Calculated properties

crystal	space group	case	method	remark	result	lab value
TlCl	Fm-3m	+1.5% shear strain between [110] and [001]	DFT-PBE	-	energy relative to the unstrained cell 0.129 meV/atom; shear stress 0.063 GPa	-
rock-salt PbTe	Fm-3m	+2% biaxial strain in the (001) plane	PBE0	-	computed band gap 1.77 eV	unstrained PbTe (rock-salt, Fm-3m): band gap = 0.3 eV
SnCuAg₂	P6̄m2, No. 187	-	PET-MAD-S 1.6 (machine-learned potential)	without LO-TO splitting	top optical phonon 190 cm-1	-
BN	Fm3̄m, No. 225	-	DFT (LDA)	doubtful: it includes the strain energy of another functional's geometry	energy of formation 0.11 eV/atom	BN (phase not stated): formation enthalpy = -254.4 kJ/mol (298 K)
ThGa2	P6/mmm	+0.75% biaxial strain in the (0001) plane	PET-OMat-S (machine-learned potential)	-	energy relative to the unstrained cell 1.414 meV/atom; mean in-plane stress, positive in tension 1.310 GPa	-
SnHfS₃O	Cm, No. 8	under uniaxial strain of +3.6% in the [010] direction, other dimensions fixed	HSE06@PBE	-	computed smallest direct gap 1.464 eV	-
In₂IrLi	Fm3̄m, No. 225	-	vdW-DF-cx	-	elastic constant C44 73.49 GPa; Poisson's ratio (Hill average) 0.343; longitudinal speed of sound in a polycrystal 3.984 km/s; transverse speed of sound in a polycrystal 1.948 km/s; elastic Debye temperature 252.1 K	-
Hg3SSe2	I-4m2	-	DFT (r2SCAN)	-	volume 28.6 Å³/atom	-
ScIn3O6	R3	-	SevenNet-0+D3(BJ) (machine-learned potential)	-	bulk modulus 160 GPa	-
Al₂TiLaO₆	P4/mmm, No. 123	-	DFT-PBEsol	-	density of states within about 0.2 eV of the Fermi level 0.240 states/eV per atom; spin polarisation near the Fermi level 99.92 %; largest spin moment on one atom 0.983 μB	-
TiCoPr₂O₆	Fm3̄m, No. 225	-	hybrid DFT (HSE06)	doubtful: the run may have ended in a false, metastable or unconverged electronic or spin state	largest spin moment on one atom 2.213 μB	-
Mo₃Ti₃C₂N₄	P3̄m1, No. 164	-	DFT-PBE	-	density of states within about 0.4 eV of the Fermi level 0.461 states/eV per atom	-
Sr2MgWO6	I4/m	-	DFT (LDA)	-	computed band gap 2.99 eV	optical gap = 3.6 eV (at room temperature, from the onset of optical absorption)
ZnGaScO₄	R3m, No. 160	same cell size and shape as InGaZnO₄	DFT (r2SCAN)	-	mean electron mass 0.35 m_e	-
FeKBO₃	P2₁2₁2₁, No. 19	-	PBE+U	-	energy of formation -2.25 eV/atom	-
GaInPAs	R3m, No. 160	under biaxial strain of +1.2% in the (0001) plane	DFT (LDA)	-	volume 23.9 Å³/atom	-